Simulation summary

Crystal  Space group  Case  Method  Remark  Result  expt.
TiSnO₃  P2₁/m  biaxially strained by +2.4% in the (010) plane  rVV10  -  lowest zone-center optical phonon frequency (negative if imaginary) 54.40 cm-1  -
ZnLiRbF₆  P312  uniaxial ε_[0001] = +1.5%, ε_⊥ = 0  PBEsol  -  lowest zone-center optical phonon frequency (negative if imaginary) 63.44 cm-1  -
ferroelectric LiTaO3  R3c  -3% uniaxial strain along [0001]  PET-OMat-S (machine-learned potential)  -  lowest zone-center optical phonon frequency (negative if imaginary) 127.9 cm-1; lattice thermal conductivity at room temperature, averaged over x, y and z 6.204 W/(m·K); lattice contribution to the thermal conductivity normal to the c axis at room temperature 5.669 W/(m·K); κ_L,c(300 K) 7.274 W/(m·K); orientation-averaged phonon thermal conductivity at room temperature for isotopically pure material 6.219 W/(m·K)  unstrained LiTaO3 (R3c): thermal conductivity 4.2 W/(m K) (single crystal), thermal conductivity 4.4 W/(m K) (298 K)
MoSi  P4/nmm  -  r²SCAN  -  lowest zone-center optical phonon frequency (negative if imaginary) 225.3 cm-1; phonon resistivity ρ_ph perpendicular to c at room temperature 14.58 μΩ cm; e-ph resistivity at room temperature (I ∥ c) 21.16 μΩ cm; total EPC strength λ 0.232; electron MFP at room temperature 11.76 nm  -
NiWO4  P2/c  +1% biaxial strain in the (001) plane  r²SCAN  not the ground state  lowest zone-center optical phonon frequency (negative if imaginary) 94.27 cm-1  -
Pt₂YMg  P4/mmm  -  PBEsol  -  lowest zone-center optical phonon frequency (negative if imaginary) 95.90 cm-1  -
AlZnMg  F4̄3m  -  GAM  -  lowest zone-center optical phonon frequency (negative if imaginary) 233.2 cm-1  -
Ga5AlP2As4  R3  +3.6% uniaxial strain along [1-100], other dimensions held  SevenNet-0 (machine-learned potential)  -  lowest zone-center optical phonon frequency (negative if imaginary) 75.36 cm-1  -
KHCl₂  C2/c  -  PBEsol  -  lowest zone-center optical phonon frequency (negative if imaginary) 24.16 cm-1; one-third of the trace of the high-frequency dielectric tensor 2.348; n_avg (long-wavelength limit, mean over directions) 1.532  -
SnCl3  C2/m  at 8 GPa  LDA  doubtful: the cells may differ in a second way, such as a distortion that only some of them made, so their differences needn't come from the stated change  lowest zone-center optical phonon frequency (negative if imaginary) -49.69 cm-1  -
ordered RhCd₀.₅Hg₁.₅  Cmmm  -  r²SCAN  -  lowest zone-center optical phonon frequency (negative if imaginary) 57.65 cm-1  -
GaLi₂  Cmcm  -  r²SCAN  -  lowest zone-center optical phonon frequency (negative if imaginary) 70.05 cm-1  -
TlRbCs₂F₄  P2/m  -  HSE12s  -  lowest zone-center optical phonon frequency (negative if imaginary) -37.73 cm-1  -
TaAgTlKSe₄  I222  keeping the KTlInTaSe₄ lattice  r²SCAN  -  lowest zone-center optical phonon frequency (negative if imaginary) -57.62 cm-1; one-third of the trace of the high-frequency dielectric tensor 5.929; n_avg (long-wavelength limit, mean over directions) 2.435  -
ordered BaMg₁.₅Zn₀.₅  R3̄m  -  SevenNet-0 (machine-learned potential)  -  lowest zone-center optical phonon frequency (negative if imaginary) -58.83 cm-1  -
ordered ZrSe₁.₅Te₀.₅  P3m1  keeping the Pt₂Se₃Te lattice  rVV10  -  lowest zone-center optical phonon frequency (negative if imaginary) 65.62 cm-1  -
3R-MoSe₂  -  -  r²SCAN+rVV10  -  lowest zone-center optical phonon frequency (negative if imaginary) 170.2 cm-1; lattice thermal conductivity at room temperature, averaged over x, y and z 34.78 W/(m·K); lattice contribution to the thermal conductivity normal to the c axis at room temperature 50.84 W/(m·K); orientation-averaged phonon thermal conductivity at room temperature for isotopically pure material 38.05 W/(m·K)  MoSe2 (P63/mmc): thermal conductivity 2.5 W/(m K) (along c, 295 K, time-domain thermoreflectance), thermal conductivity 35 W/(m K) (in the basal plane, 295 K, time-domain thermoreflectance)
ordered W₀.₅Mo₀.₅O₃  R3m  under an applied pressure of 4 GPa  r²SCAN  -  lowest zone-center optical phonon frequency (negative if imaginary) -94.75 cm-1  -
MoTa₃GeP₃  Amm2  -  PBEsol  -  lowest zone-center optical phonon frequency (negative if imaginary) 83.10 cm-1; total EPC strength λ 0.172; electron MFP at room temperature 11.32 nm  -
Hf2WAl3  R-3m  +3% uniaxial strain along [0001], other dimensions held  HSE06  -  lowest zone-center optical phonon frequency (negative if imaginary) 101.2 cm-1  -
InB₃P₂Sb₂  P3m1  -  PET-OMat-S (machine-learned potential)  -  lowest zone-center optical phonon frequency (negative if imaginary) 56.53 cm-1  -
ZrHf₂CN₂  P3m1  -1.5% [112̄0] uniaxial strain  PBEsol  -  lowest zone-center optical phonon frequency (negative if imaginary) 102.2 cm-1  -
Mo₃TiS₄Te₄  P3m1  uniaxial ε_[112̄0] = +1%, ε_⊥ = 0  r²SCAN+D3(BJ)  -  lowest zone-center optical phonon frequency (negative if imaginary) 15.52 cm-1  -
FeLiF₆  R3̄  +1.8% shear, axes [0001] and [112̄0]  PET-OMat-S (machine-learned potential)  -  lowest zone-center optical phonon frequency (negative if imaginary) 91.84 cm-1  -
Sn₄HfS₆Se₄  P3m1  biaxially strained by +0.75% in the (0001) plane  rVV10  -  lowest zone-center optical phonon frequency (negative if imaginary) 13.62 cm-1  -
Cd₄SSe₂Te  R3m  -  Stillinger-Weber (force field)  -  lowest zone-center optical phonon frequency (negative if imaginary) 46.07 cm-1  -
Ta₃ZrGe₂  I4mm  -  PET-MAD-S 1.6 (machine-learned potential)  -  lowest zone-center optical phonon frequency (negative if imaginary) 84.53 cm-1  -
PbTiSr₂O₆  C2/m  -  MACE-MPA-0 (machine-learned potential)  -  lowest zone-center optical phonon frequency (negative if imaginary) 73.32 cm-1  -
γ-PbCsI₃  Pnma  -2.4% [100] uniaxial strain  r²SCAN  -  lowest zone-center optical phonon frequency (negative if imaginary) 16.84 cm-1  -
hexagonal GeSb₄Te₇  -  +1.5% [112̄0] uniaxial strain  LDA  -  lowest zone-center optical phonon frequency (negative if imaginary) 19.90 cm-1  -
Ni3InN  Pm-3m  -  MACE-MPA-0 (machine-learned potential)  -  lowest zone-center optical phonon frequency (negative if imaginary) 103.3 cm-1  -
Sn₃Ge₂SiN₈  R3m  -  PET-OMat-S (machine-learned potential)  -  lowest zone-center optical phonon frequency (negative if imaginary) 88.35 cm-1; lattice thermal conductivity at room temperature, averaged over x, y and z 13.32 W/(m·K); lattice contribution to the thermal conductivity normal to the c axis at room temperature 10.51 W/(m·K); κ_L,c(300 K) 18.95 W/(m·K); orientation-averaged phonon thermal conductivity at room temperature for isotopically pure material 13.96 W/(m·K)  -